Compound & Space group & Case & Functional & Remark & Result & experimental value \\
\hline
MnCo2Ge & Fm-3m & +0.8% uniaxial strain along [111] & MACE-MPA-0 (machine-learned potential) & - & lowest zone-centre optic mode frequency (negative when imaginary) 200.9 cm-1 & - \\
barium gallium aluminum selenide (BaGaAlSe₄) & No. 125 & - & r²SCAN+rVV10 & - & enthalpy of formation -1.39 eV atom⁻¹ & - \\
ZnCdSe2 & P-4m2 & - & DFT (PBEsol) & - & isotropic average of the lattice thermal conductivity tensor at 300 K 7.181 W m⁻¹ K⁻¹; κL (⊥ c, 300 K) 7.278 W m⁻¹ K⁻¹; c-axis component of the lattice thermal conductivity tensor at 300 K 6.985 W m⁻¹ K⁻¹; Tr(κL)/3 at 300 K with zero isotopic mass variance 7.352 W m⁻¹ K⁻¹ & - \\
AlB₅P₅As & No. 6 & - & HSE06 hybrid DFT & - & enthalpy of formation -0.27 eV atom⁻¹ & - \\
radium calcium oxide (Ra₃CaO₄) & No. 65 & - & r2SCAN meta-GGA & doubtful & hole effective mass mh* harmonically averaged over directions 0.984 m_0 & - \\
Th₂NAsO & No. 156 & - & SevenNet-0 (machine-learned potential) & - & mean atomic volume 20.1 A^3/atom & - \\
Zn-Ga-Sn-Bi compound ZnGaSnBi₃ & No. 5 & - & r2SCAN meta-GGA & - & electronic DOS in a window of about ±0.4 eV centered on the Fermi energy 0.150 states/eV per atom; highest Γ-point phonon frequency of the simulation cell 178.8 cm-1 & - \\
ordered Cd₀.₅Hg₀.₂₅Zn₀.₂₅Te & No. 8 & - & Stillinger-Weber (force field) & - & lowest zone-centre optic mode frequency (negative when imaginary) 46.98 cm-1 & - \\
cadmium tin telluride (Cd₄SnTe₅) & No. 71 & - & DFT (PBEsol) & without LO-TO splitting & ω_max(Γ) 129 cm-1 & - \\
cubic double perovskite barium zinc tungstate & - & +1.2% biaxial strain in the (110) plane & DFT (PBEsol) & - & mean atomic volume 13.4 A^3/atom & unstrained Ba2ZnWO6 (Fm-3m): volume 13.37 Å³/atom (diffraction) \\
lead calcium sulfide (PbCaS₂) & No. 166 & - & WC & - & compression modulus 61 GPa & - \\
Rh-Fe compound Rh₂Fe₃ & No. 139 & - & HSE06 hybrid DFT & - & electronic DOS in a window of about ±0.2 eV centered on the Fermi energy 0.294 states/eV per atom; spin polarization around the Fermi energy -35.65 %; largest single-site spin moment (m_max) 3.696 μB & - \\
Co2RhAl3 & P4/mmm & - & r2SCAN meta-GGA & - & total magnetic moment per atom 0.09 μB/atom & - \\
BaAg2S2 & P-3m1 & - & r2SCAN meta-GGA & - & lowest zone-centre optic mode frequency (negative when imaginary) 51.92 cm-1 & - \\
Al-Pd compound AlPd₃ & No. 221 & - & r2SCAN meta-GGA & - & lowest zone-centre optic mode frequency (negative when imaginary) 123.1 cm-1 & - \\
Co-W compound CoW & No. 221 & - & SCAN & not the ground state & calculated band-gap energy 0.00 eV & - \\
La₂CuGeAl₆ & No. 99 & - & LAK & - & enthalpy of formation -0.45 eV atom⁻¹ & - \\
AgBS₂ & No. 122 & - & DFT (PBEsol) & - & εs 9.9 & - \\
ordered Mg₀.₅Zn₀.₅Te & No. 160 & -0.75% biaxial strain in the (0001) plane & DFT-LDA & - & calculated band-gap energy 1.18 eV & - \\
NaAlS2 & C2/c & - & HSE06 hybrid DFT & - & enthalpy of formation -1.33 eV atom⁻¹ & - \\
Y-Pt-In compound Y₂Pt₂In & No. 71 & - & DFT (PBEsol) & - & electronic DOS in a window of about ±0.2 eV centered on the Fermi energy 0.582 states/eV per atom; Voigt–Reuss–Hill shear modulus 38.67 GPa; VRH-averaged elastic modulus E 104.4 GPa; Drude ħω_p (rms average over x, y and z) 4.073 eV; (ρλ)_avg over directions 15.69 10⁻¹⁶ Ω m²; Poisson's ratio from the Hill-averaged bulk and shear moduli 0.350 & - \\
Sr-Au-In compound SrAuIn & No. 2 & - & HSE06 hybrid DFT & - & electronic DOS in a window of about ±0.4 eV centered on the Fermi energy 0.441 states/eV per atom & - \\
zircon-type hafnium orthosilicate & - & at 20 GPa & r2SCAN meta-GGA & - & mean atomic volume 10.0 A^3/atom & HfSiO4 (I41/amd) at ambient pressure: volume 10.73 Å³/atom (diffraction) \\
ordered MgTe₀.₂₅Se₀.₇₅ & No. 221 & - & r2SCAN meta-GGA & - & unit-cell parameter a 5.608 Å; ρ 4.348 g/cm³; mean nearest-neighbor separation 2.804 Å & - \\